GeLi₂Zn (F4̄3m, cubic) was studied in PBEsol+D3(BJ) (remark: doubtful: it includes the strain energy of another functional's geometry), where its formation energy equals -0.39 eV/atom. Within SevenNet-0 (machine-learned potential), CNaOP (R3m, rhombohedral) is found to have an elastic constant C11 of 11.99 GPa, an elastic constant C12 of 19.61 GPa, an elastic constant C13 of 5.91 GPa, an elastic constant C33 of 17.28 GPa and an elastic constant C44 of 0.69 GPa. fluorite-type Cl₂Sr (at 1.5 GPa) was studied in GW (G₀W₀@LDA) (remark: doubtful: the step to a band edge, which was taken from another method's bands, may not hold here), where its calculated smallest direct gap equals 8.095 eV. As measured, Cl2Sr (Fm-3m) at ambient pressure has a band gap of 7.5 eV. B2 MgY was studied in SevenNet-l3i5 (machine-learned potential), where its volume equals 27.5 Å³/atom. Experiment gives it a volume of 27.20 Å³/atom (diffraction). Within DFT-r2SCAN, AlBN2 (P-4m2) (+3% shear strain between [001] and [100]) is found to have an energy relative to the unstrained cell of 4.995 meV/atom and a shear stress of 6.640 GPa. Within DFT (LDA), CsCl-type PdCa (Pm-3m) is found to have a density of states within about 0.2 eV of the Fermi level of 0.384 states/eV per atom, a mean Fermi velocity of 6.291 10⁵ m/s, a Drude plasma energy (mean over directions) of 4.652 eV, a resistivity times mean free path, ρλ (mean over directions) of 16.82 10⁻¹⁶ Ω m², a shear modulus (Hill average) of 23.77 GPa and a Young's modulus (Hill average) of 64.39 GPa. HfAu2Sn (Fm-3m) was studied in MACE-MPA-0 (machine-learned potential) (remark: without LO-TO splitting), where its highest zone-center phonon frequency equals 108 cm-1. cubic SrF2 (Fm-3m) (-0.75% biaxial strain in the (110) plane) was studied in DFT-PBEsol (remark: doubtful), where its hole mass (harmonic mean over directions) equals 2.077 m_e. CuPdSbSn (P3m1, trigonal) (on the lattice of PdAuSnSb) was studied in DFT-PBEsol, where its density of states within about 0.2 eV of the Fermi level equals 0.418 states/eV per atom, its mean Fermi velocity equals 8.458 10⁵ m/s, its Drude plasma energy (mean over directions) equals 6.483 eV, its Drude plasma energy (in the basal plane) equals 6.917 eV, its Drude plasma energy (along c) equals 5.513 eV and its resistivity times mean free path, ρλ (mean over directions) equals 10.87 10⁻¹⁶ Ω m². Within DFT-r2SCAN, AlNiRh (P3m1, trigonal) is found to have a resistivity times mean free path, ρλ (mean over directions) of 9.026 10⁻¹⁶ Ω m², a resistivity times mean free path, ρλ (in the basal plane) of 7.201 10⁻¹⁶ Ω m², a resistivity times mean free path, ρλ (along c) of 18.30 10⁻¹⁶ Ω m², a Poisson's ratio (Hill average) of 0.304, a longitudinal speed of sound in a polycrystal of 6.185 km/s and a transverse speed of sound in a polycrystal of 3.284 km/s. Within DFT-r2SCAN, fcc La (Fm-3m) (+2% biaxial strain in the (001) plane) is found to have a volume of 37.5 Å³/atom. When unstrained La (Fm-3m) is measured, the volume is 37.13 Å³/atom (diffraction). breithauptite (NiSb) (P63/mmc) (-3% uniaxial strain along [0001]) was studied in DFT-PBEsol, where its lowest optical phonon at the zone centre (negative if imaginary) equals 129.9 cm⁻¹, its resistivity from phonons at 300 K (in the basal plane) equals 8.462 μΩ cm, its resistivity from phonons at 300 K (along c) equals 12.31 μΩ cm, its electron-phonon coupling constant λ equals 0.334 and its electrons' mean free path at 300 K equals 11.00 nm. Within PET-MAD-S 1.6 (machine-learned potential), β-CSi (at 5 GPa) is found to have a volume of 10.1 Å³/atom. Experimentally, CSi (F-43m) at ambient pressure has a volume of 10.35 Å³/atom (diffraction). halite (ClNa) was studied in DFT-PBEsol, where its bulk modulus equals 27 GPa. Experimentally, it has a bulk modulus of 24 GPa (300 K). Within DFT-PBEsol, scheelite-type MoO₄Sr is found to have an elastic Debye temperature of 363.4 K. Experiment gives it a Debye temperature of 252 K (scheelite, from elastic constants). Ga3BAs4 (P-43m) was studied in DFT (LDA), where its formation energy equals -0.13 eV/atom. Within DFT-PBEsol, CHfNNb (P4/mmm, tetragonal) is found to have a density of states within about 0.2 eV of the Fermi level of 0.350 states/eV per atom, a mean Fermi velocity of 8.012 10⁵ m/s, a shear modulus (Hill average) of 191.3 GPa, a Young's modulus (Hill average) of 472.7 GPa, an elastic constant C11 of 564.0 GPa and an elastic constant C12 of 233.1 GPa. Ca3MgS4 (Pm-3m) was studied in DFT-PBEsol, where its calculated band gap equals 1.96 eV. Ru2RhNi (P3m1) was studied in DFT-PBEsol, where its elastic Debye temperature equals 480.3 K. GaN₃ScY (P3m1, trigonal) was studied in GW (G₀W₀@PBE), where its calculated band gap equals 1.53 eV. cubic BaCl2 (Fm-3m) was studied in rSCAN, where its volume equals 32.7 Å³/atom. Experiment gives it a volume of 32.95 Å³/atom (diffraction). Within MACE-MPA-0 (machine-learned potential), AlInNSb (R3m, rhombohedral) (remark: without LO-TO splitting) is found to have a highest zone-center phonon frequency of 606 cm-1. BeTe (F4̄3m, cubic) (-1.6% biaxial strain in the (001) plane) was studied in PBEsol+D3, where its volume equals 21.3 Å³/atom. beta-CuPd (+3% biaxial strain in the (110) plane) was studied in MEAM (force field), where its volume equals 13.1 Å³/atom. Experimentally, unstrained CuPd (Pm-3m) has a volume of 13.34 Å³/atom (diffraction). ZnO (F-43m) (-4.5% uniaxial strain along [111]) was studied in Tersoff (force field), where its volume equals 11.6 Å³/atom. In the lab, unstrained ZnO (P63mc) shows a volume of 11.80 Å³/atom (diffraction). hexagonal La₂O₂S was studied in PW91, where its calculated band gap equals 3.09 eV. Sn3WO8 (Immm) was studied in DFT-PBEsol, where its density equals 7.508 g/cm³, its mean distance to the nearest neighbour equals 2.017 Å, its lattice constant a equals 6.532 Å, its lattice constant b equals 6.721 Å, its lattice constant c equals 6.730 Å and its mean distance from Sn to its 6 nearest neighbours equals 2.111 Å. zinc-blende AlAs (+1% uniaxial strain along [111]) was studied in PBEsol+D3(BJ)+SOC, where its calculated smallest direct gap equals 1.740 eV. In experiments on unstrained AlAs (F-43m), the smallest direct gap is 3.13 eV (Gamma-Gamma). ordered Sn₀.₂₅Si₀.₇₅ (Fmm2, orthorhombic) was studied in PET-OMAD-S (machine-learned potential), where its volume equals 24.5 Å³/atom. Within DFT-PBEsol, CuAu-ordered Ga2PAs (P-4m2) (remark: without LO-TO splitting) is found to have a highest zone-center phonon frequency of 345 cm-1. NiAs-type PtSn (P63/mmc) was studied in DFT-PBEsol (remark: without LO-TO splitting), where its highest zone-center phonon frequency equals 191 cm-1. ordered Sc₀.₅In₀.₅N (P4̄m2, tetragonal) was studied in DFT-PBE, where its hole mass (harmonic mean over directions) equals 1.123 m_e.